Simulation summary

1. Li2TaNbO6 (space group R3): HSE06 hybrid DFT calculated least direct gap 5.22 eV, calculated band gap with spin-orbit coupling 5.10 eV, density 6.06 g/cm³, energy above competing phases 2 meV/atom
2. strontium gold antimonide (SrAuSb) (space group P6₃/mmc): r2SCAN meta-GGA bulk modulus 54 GPa
3. HgZnSnTe4 (space group I-4), temperature: 600, carriers: electrons, doping: 19: AMSET, without screening, in r2SCAN with spin-orbit coupling mobility of electrons at 600 K by AMSET 35 cm²/(V s), Seebeck coefficient with 10¹⁹ electrons per cm³ at 600 K by AMSET -377 μV/K, peak power factor with electrons at 600 K by AMSET 15.2 μW/(cm K²)
4. Li-Nb-Ga compound LiNbGa₂ (space group P4/mmm): r2SCAN meta-GGA bulk modulus 110 GPa
5. Fe2O3 (space group Pna21): r2SCAN+U volume 10.7 Å³/atom; vs measured: volume = 10.56 Å³/atom (diffraction)
6. bismuth copper selenide (BiCuSe₂) (space group Pnma): r2SCAN meta-GGA net magnetic moment 0.00 μB/atom
7. tungsten silicide (WSi₂) (space group Fddd): r2SCAN meta-GGA density 9.92 g/cm³, energy above competing phases 26 meV/atom, cohesive energy 6.05 eV/atom, states at Fermi level 0.04 per eV per atom; vs measured: WSi2 (I4/mmm): density = 9.86 g/cm³
8. vanadium tungsten oxide (V₂W₂O₁₁) (space group P1̄): r2SCAN+U static dielectric constant 74.9
9. sodium thallium oxide (NaTlO₂) (space group I4̄2d): r2SCAN+rVV10 net magnetic moment 0.00 μB/atom
10. Cu₂(BF₄)F₃ (space group P1̄): r2SCAN+U+rVV10 (remark: without LO-TO splitting) highest zone-center phonon frequency 1178 cm-1
11. calcium mercury oxide (Ca₉Hg₁₁O₂₀) (space group P1̄): r2SCAN0 calculated band gap 4.86 eV
12. BeSi₆C₆ (space group P3̄m1), (011̄9) surface plane: r2SCAN meta-GGA (remark: may be polar) surface energy 2.92 J/m2
13. zinc platinum oxide (Zn₂PtO₄) (space group P4₁22), temperature: 300: r2SCAN meta-GGA lattice thermal conductivity along c at 300 K by the Boltzmann equation in r2SCAN 20.81 W/(m K)
14. BeSiS₃ (space group I4̄2d), (103) surface plane: r2SCAN+rVV10 surface energy 0.66 J/m2
15. Sn6ON7 (space group R3m): r2SCAN meta-GGA volume 13.6 Å³/atom
16. Be₂NOF₅ (space group P2₁2₁2₁), (101) surface plane: r2SCAN+rVV10 surface energy 0.42 J/m2
17. BeAlSiO3N (space group P63/m): r2SCAN meta-GGA lattice thermal conductivity along a at 300 K by the Boltzmann equation in r2SCAN 24.92 W/(m K), lattice thermal conductivity along b at 300 K by the Boltzmann equation in r2SCAN 24.92 W/(m K), lattice thermal conductivity along c at 300 K by the Boltzmann equation in r2SCAN 97.97 W/(m K), free path beyond which half of the heat is carried at 300 K by the Boltzmann equation in r2SCAN 106.1 nm, mean lattice thermal conductivity with one isotope of each element at 300 K by the Boltzmann equation in r2SCAN 49.60 W/(m K), share of the heat-carrying phonons' scattering that is by four-phonon collisions at 300 K by the Boltzmann equation in r2SCAN 3.0 %
18. barium erbium protactinium oxide (Ba₂ErPaO₆) (space group C2/m): r2SCAN+rVV10 (remark: 4f moments left out) net magnetic moment 0.00 μB/atom
19. Cs₄B₆Sb₁₁ (space group R3): HSE06 hybrid DFT calculated least direct gap 1.15 eV, density 4.28 g/cm³, energy above competing phases 50 meV/atom
20. δ-HfN: r2SCAN meta-GGA volume 11.6 Å³/atom; vs measured: volume = 11.53 Å³/atom (diffraction)
21. thallium manganese bromide (TlMnBr₃) (space group Cmcm): r2SCAN+U+rVV10 bulk modulus 31 GPa
22. Ca12N (space group P-3m1): r2SCAN meta-GGA phonon-limited resistivity at 300 K 22.6 μΩ cm
23. hafnium oxide (Hf₂O) (space group Pnnm), (201) surface plane: r2SCAN meta-GGA surface energy 2.15 J/m2
24. molybdenum osmium boride (MoOsB₄) (space group Pmma): r2SCAN meta-GGA net magnetic moment 0.00 μB/atom